First-principles data

Compound & Space group & System & Functional & Remark & net magnetic moment μ [Bohr magnetons per atom] & measured \\
\hline
As2 Cr1 Se6 & R3, no. 146 & using the CrP2Se6 cell parameters & sX-LDA & - & 0.2 & - \\
Au3Ni4 intermetallic & C2/m, no. 12 & using the Rh3Ni4 cell parameters & LDA & - & 0.1 & - \\
PuGa & I4/mmm & - & rMS-RPBEl & - & 2.7 & - \\
ErSH & P-6m2 & - & v2-sregTM & - & 1.0 & - \\
VSn2PtS8 & P2/m & -3.6% uniaxial strain along [100], other dimensions held & r2SCAN+rVV10 & - & 0.1 & - \\
MoCoPt2 & Pmm2 & spins 90° spiral & PBEsol & - & 0.0 & - \\
iron bismuth fluoride (FeBi2F8) & C2/m, no. 12 & (001) in-plane biaxial strain of +1% & r2SCAN & - & 0.4 & - \\
manganese iridium oxide (MnIrO4) & P2/m, no. 10 & (100) in-plane biaxial strain of +2% & rVV10 & - & 0.4 & - \\
UCu4Al8 & I4/mmm & - & HSE06 & - & 0.2 & - \\
C10H10FeN4O10 & P-1, no. 2 & - & B3LYP & - & 0.1 & - \\
radium molybdenum fluoride (RaMoF6) & R-3m, no. 166 & biaxially strained by +2% in the (11-20) plane, cell otherwise fixed & HSE06 & - & 0.2 & - \\
NiFe & Pm-3m & - & r2SCAN & - & 1.9 & Fe0.5Ni0.5 (alloy, Fm-3m): saturation moment per atom 1.65 μB (magnetisation) \\
S3 Se5 Sn2 V2 & P3m1, no. 156 & FM & MGGAC & - & 0.2 & - \\
neptunium nickel silicide (NpNi2Si2) & I4/mmm, no. 139 & - & WC & - & 0.0 & - \\
Ti2MnAu9 intermetallic & P4/mmm, no. 123 & - & optB86b-vdW & - & 0.6 & - \\
Gd3S2F4 & I4/mmm & - & r2SCAN & - & 2.3 & - \\
hexagonal FeGe & P6/mmm & +3% uniaxial strain along [0001] & r2SCAN & - & 1.1 & unstrained FeGe (B20, P213): saturation moment per atom 0.5 μB (bulk, field-saturated helimagnet) \\
PtNi intermetallic & Pmmn, no. 59 & - & LDA & - & 0.4 & Ni0.5Pt0.5 (alloy, Fm-3m): saturation moment per atom 0.22 μB (average moment per atom) \\
C1 Mn2 Sn2 Zr2 & I4/mmm, no. 139 & using the Mn2Zr2CGe2 cell parameters & HSEsol & doubtful: the run may have ended in a false, metastable or unconverged electronic or spin state & 0.6 & - \\
cesium iron fluoride (Cs2FeF5) & P4/mmm, no. 123 & - & LDA+U & - & 0.0 & - \\
Mo2CrN & P63/mmc & - & PBEsol & - & 0.3 & - \\
silver iron gallium telluride (AgFe2GaTe4) & C2, no. 5 & - & PBEsol & - & 0.8 & - \\
CsCl-type CuTi & - & - & LDA & - & 0.2 & - \\
lead cobalt vanadium oxide (Pb2CoVO6) & Fm-3m, no. 225 & using the Pb2CoNbO6 cell parameters & PBEsol+SOC & doubtful: the cells may be in different spin or electronic states, so their differences needn't come from the stated change & 0.4 & - \\